Simulation summary

[r2SCAN] CSi2 (space group P3m1, trigonal), neutral carbon vacancy (site 1 of 2), 24-atom cell, C-rich (remark: doubtful: it includes the strain energy of another functional's geometry): ΔE_f = 1.34 eV
[MACE-MPA-0 (machine-learned potential)] (110)-oriented B2 ScMg surface, 12.6 Å film: surface energy σ = 0.98 J m⁻²
[PBEsol] (100)-oriented ScCsF4 surface (space group I-4m2, tetragonal), 12.2 Å film: avg. NN distance r_NN = 2.095 Å, vertical distance between the film's topmost and bottommost nuclei = 9.974 Å, shortest interatomic distance = 1.921 Å
[PBE] ZnMgO2 (space group R3m, rhombohedral), neutral lithium in an interstitial position, under +3% of biaxial strain in the (0001) plane ({111} on the underlying cubic axes), 28-atom cell, from the pure elements: ΔE_f = -0.14 eV
[r2SCAN] TiTaAlC (space group P63mc), (11-20) surface, 7.7 Å film: work function Φ = 3.45 eV
[PBE] VScSr2O6 (space group I4/m, tetragonal): cell volume per atom = 12.5 Å³ per atom
[rev-vdW-DF2] Mo3WSe8 (space group P-6m2, hexagonal), neutral antisite molybdenum on the selenium sublattice (site 1 of 4), 36-atom cell: net magnetic moment of the simulation cell (spin only) = 2 μB, maximum spin magnetic moment on a single atom = 1.344 μB
[PBE] Cu, (001) film, about 11 Å thick: unit-cell parameter a = 2.569 Å, avg. NN distance r_NN = 2.543 Å, z_max − z_min of the atomic positions = 9.000 Å
[RPBE] In2Ni (space group I4/mcm, tetragonal) (remark: doubtful: it includes the strain energy of another functional's geometry): heat of formation = -0.10 eV per atom
[r2SCAN] (11-20)-oriented SnNiLaH2 surface (space group P6_3/mmc, hexagonal), 8.9 Å film: surface energy σ = 1.21 J m⁻²
[LDA] graphite (C) (space group P6_3/mmc, hexagonal), 2D sheet, 2 layers (remark: doubtful): work function Φ = 4.51 eV; vs measured: C (P63/mmc): work function = 4.8 eV (film, 7 layers, Kelvin probe force microscopy in ultra-high vacuum)
[PBE+D3(BJ)] VHfSe4 (space group P2/m, monoclinic), 2D sheet, 1 layer: heat of formation = -0.84 eV per atom
[WC] Ta2Zr3C5 (space group R-3m, rhombohedral): mean density of states in a window of roughly ±0.4 eV centred on E_F = 0.268 states/eV per atom
[PBE] TiO2(B) (space group C2/m, monoclinic), (001) surface, 6.3 Å film: surface energy σ = 0.38 J m⁻²; vs measured: TiO2 (rutile, P42/mnm): mean surface energy = 2.2 J/m² (calorimetry)
[WC] (110)-oriented 3C-SiC surface (space group F-43m, cubic), 4.6 Å film, hydrogen-capped: ionization potential (IP) = 5.22 eV
[vdW-DF2] MoZrLi2O6 (space group R-3, rhombohedral): directionally averaged hole effective mass (harmonic mean) = 1.800 mₑ
[PBE] (001)-oriented NiPdSi2 surface (space group P2_1, monoclinic), 13.9 Å film (remark: doubtful: it includes the strain energy of another functional's geometry): surface energy σ = 0.60 J m⁻²
[MACE-MPA-0 (machine-learned potential)] (111)-oriented α-Fe surface, 4.0 Å film: surface energy σ = 2.71 J m⁻²; vs measured: Fe (δ, Im-3m): mean surface energy = 1.91 J/m² (at melting point, in argon, zero creep)
[vdW-DF-cx] Ge2SnN4 (space group Pm, monoclinic) (remark: doubtful): directionally averaged hole effective mass (harmonic mean) = 3.734 mₑ
[PBEsol] Al2GaInO6 (space group R3, rhombohedral), indium-site lead, 1 in 4: calculated largest E_g near the Fermi energy = 1.459 eV, calculated energy of the lowest unoccupied state relative to the highest occupied state = 0.000 eV
[HSEsol] (11-20)-oriented BiSb surface (space group R3m, rhombohedral), 11.1 Å film (remark: doubtful: the step to a band edge, which was taken from another method's bands, may not hold here): ionization potential (IP) = 4.51 eV
[PBEsol] TlAgTe (space group Pnma, orthorhombic), tellurium-site arsenic, 1 in 8: calculated largest E_g near the Fermi energy = 0.289 eV, calculated energy of the lowest unoccupied state relative to the highest occupied state = 0.000 eV
[GLLB-SC] SbBr3 (space group C2/m, monoclinic): calculated direct band gap = 3.534 eV
[PBEsol] Zn2HfSnO6 (space group R3), neutral Sn-on-Hf antisite, 40-atom cell: calculated largest E_g near the Fermi energy = 2.213 eV, calculated energy of the lowest unoccupied state relative to the highest occupied state = 2.213 eV
[PBEsol+D3(BJ)] Al2PAs (space group R3m): calculated band-gap energy = 1.29 eV
[optB88-vdW] Ge3N4 (space group I-43d, cubic), germanium-site bismuth, 8.33% Bi (remark: doubtful): net magnetic moment of the simulation cell (spin only) = 0.395 μB, maximum spin magnetic moment on a single atom = 0.059 μB
[LDA] Li4BrCl3 (space group Pm-3m): bulk modulus B = 38 GPa
[PBE] (110)-oriented AlCuCoMn surface (space group P4mm, tetragonal), 4.2 Å film (remark: not the ground state): mean density of states in a window of roughly ±0.2 eV centred on E_F = 0.711 states/eV per atom, spin polarization near the Fermi level = -23.26 %, maximum spin magnetic moment on a single atom = 3.358 μB
[AM05] Ga3InAl2As4N2 (space group Cm, monoclinic) (remark: doubtful: it includes the strain energy of another functional's geometry): heat of formation = -0.38 eV per atom
[PBE] (100)-oriented CuNiCo surface (space group C2/m, monoclinic), 6.1 Å film: mean density of states in a window of roughly ±0.2 eV centred on E_F = 1.395 states/eV per atom, spin polarization near the Fermi level = -76.24 %, maximum spin magnetic moment on a single atom = 1.747 μB
[RPBE] NbV2B3 (space group P-3m1, trigonal): cell volume per atom = 10.8 Å³ per atom
[LDA] (001)-oriented B20 NiSi surface, 9.0 Å film (remark: doubtful: it includes the strain energy of another functional's geometry): surface energy σ = 1.26 J m⁻²